First-principles data

Na$_{2}$MgSbBr in P4/nmm / HSE06 with spin-orbit coupling / calculated E$_{g}$ 1.48 eV
Sc$_{4}$Hf$_{3}$O$_{12}$ in P$\bar{1}$ / DFT-HSE06 / calculated E$_{g}$ 5.99 eV
wurtzite LiBr in P63mc / DFT-HSE06 / calculated E$_{g}$ 6.21 eV; vs measured: LiBr (Fm-3m): optical gap 7.2 eV (lowest absorption peak)
Na$_{2}$CuVS$_{4}$ in Fddd / DFT-HSE06 / calculated E$_{g}$ 2.14 eV